In experiments on BaZrS3 (Pnma), the band gap is 1.92 eV (single crystal, 295 K, band-to-band photoluminescence). Calculations on perovskite BaZrS3 in Pnma with HSE06 yield a calculated smallest direct gap of 1.82 eV.